Simulation summary

Compound & Symmetry & Case & Functional & Result & measured \\
\hline
MnHfSb₂ & P3̄m1 & - & AM05 & average DOS within approximately ±0.2 eV of the Fermi level 0.535 states/eV per atom; Fermi-surface average of v_F 5.029 10⁵ m/s; spin polarization near E_F -4.17 %; largest local magnetic moment (spin contribution) 3.617 μ_B & - \\
HgInGa₄Se₈ & P4̄2m & - & PBEsol & mean atomic volume 25.7 A^3/atom & - \\
WTaSe₄ & Cmm2 & - & rSCAN & average DOS within approximately ±0.2 eV of the Fermi level 0.438 states/eV per atom & - \\
Ta₅Ir₄Pd & P4/mmm & - & PET-MAD-S 1.6 (machine-learned potential) & formation enthalpy -0.56 eV/atom & - \\
TiPo & P6₃/mmc & - & HSE06 & lowest zone-center optical phonon frequency (negative if imaginary) 94.89 cm⁻¹ & - \\
Hf₂Mn₃Ga & R3̄m & pressurized to 5 GPa & r2SCAN-L & mean atomic volume 14.1 A^3/atom & - \\
TiO₂ & P6₃/mmc & pressurized to 2 GPa & GFN1-xTB (tight binding) & mean atomic volume 20.6 A^3/atom & TiO2 (P42/mnm) at ambient pressure: volume = 10.41 Å³/atom (diffraction) \\
CaSn₂Te₃ & Immm & - & PBEsol & computed band-gap energy 0.55 eV & - \\
LaTlSe₂ & R3̄m & - & PBEsol & formation enthalpy -1.39 eV/atom & - \\
Cr₂InTaO₆ & R3 & - & HSE06 & magnetic moment per atom 0.20 μ_B/atom & - \\
CdSbTe₂Cl & C2/m & - & MACE-MPA-0 (machine-learned potential) & mean atomic volume 34.1 A^3/atom & - \\
ZnSe & R3m & - & r2SCAN & average electron effective mass 0.13 mₑ & ZnSe (F-43m): electron mass = 0.13 m_e \\